Computed values

formula  space group  method  remark  result  experiment
Cu2ZnTiS2Se2  Fmm2  LDA  -  calculated band gap 0.42 eV  -
intermetallic Ba<sub>2</sub>SrMg<sub>2</sub>Bi<sub>4</sub>  C2/m, No. 12  PBEsol+D3(BJ)  doubtful: it includes the strain energy of another functional's geometry  formation energy -0.80 eV/atom  -
zirconium tin sulfide ZrSnS<sub>4</sub>  P2/m, No. 10  rVV10  -  calculated band gap 0.00 eV  -
Sr<sub>2</sub>SeH<sub>2</sub>  I4/mmm, No. 139  PBEsol  -  calculated smallest direct gap 2.218 eV  -
LaLuFe2O6  R32  LAK  doubtful: it includes the strain energy of another functional's geometry  formation energy -2.79 eV/atom  -
hafnium niobium selenide HfNbSe<sub>4</sub>  P2/m, No. 10  r2SCAN+D3(BJ)  -  volume 23.4 Å³/atom  -
indium monotelluride  Fm-3m, No. 225  r2SCAN  -  volume 30.3 Å³/atom  volume 29.22 Å³/atom (diffraction)
CaAg2Se2  I4/mmm  PBEsol  -  elastic constant C11 105.6 GPa; elastic constant C12 46.90 GPa; elastic constant C13 40.32 GPa; elastic constant C33 126.0 GPa; elastic constant C44 -3.20 GPa  -